Formula	Symmetry	System	Functional	Remark	Maximum zone-center phonon frequency (no LO-TO splitting) [cm⁻¹]	observed
Ca$_2$MnO$_3$	Immm	using the Ca$_2$CuO$_3$ cell parameters	CHGNet 0.3.0 (machine-learned potential)	without LO-TO splitting	618	-
KAgF$_2$	P6$_3$/mmc	-	DFT (PBEsol)	without LO-TO splitting	342	-
alpha-Ti	P63/mmc	+1.2% biaxial strain in the (10-10) plane	vdW-DF	without LO-TO splitting	162	-
Ba$_2$AuO$_2$Br	R-3m	-	DFT (PBEsol)	without LO-TO splitting	589	-
In2AlNSb2	P3m1	-	PET-OMat-S (machine-learned potential)	without LO-TO splitting	657	-
TaNb$_3$Ni$_2$	Amm2	-2.4% (100) biaxial strain	HSE06 hybrid DFT	without LO-TO splitting	275	-
Ba$_2$V$_3$O$_9$	P2$_1$	+1% (001) biaxial strain	r2SCAN meta-GGA	without LO-TO splitting	948	-
RbLa2TlSe4	P-6m2	-	PET-MAD-S 1.6 (machine-learned potential)	without LO-TO splitting	180	-
CaB$_2$SnO$_6$	R-3c	-	HISS+SOC	without LO-TO splitting	1306	-
MgVPd$_2$	P4/mmm	-	PET-OMAD-S (machine-learned potential)	without LO-TO splitting	282	-
Rb$_2$CdI$_3$Cl	Immm	-	r2SCAN+D3(BJ)	without LO-TO splitting	222	-
Ti$_2$Ge$_2$O$_7$	C2/m	-	MACE-MPA-0 (machine-learned potential)	doubtful: it relaxed to a cell whose proportions differ from the given one's by over 8%; without LO-TO splitting	880	-
Sr$_2$IrH$_5$	I4mm	-	PBEsol+D3(BJ)	without LO-TO splitting	1953	-
PtTiNb$_2$S$_8$	P3m1	+2.4% (0001) biaxial strain	rVV10	without LO-TO splitting	356	-
wurtzite HgS	P63mc	-	rev-vdW-DF2	without LO-TO splitting	273	HgS (P3121): highest zone-centre phonon = 342 cm⁻¹ (Raman and infrared spectroscopy)
HfSi$_2$GeO$_8$	Cmm2	-	MACE-MPA-0 (machine-learned potential)	without LO-TO splitting	894	-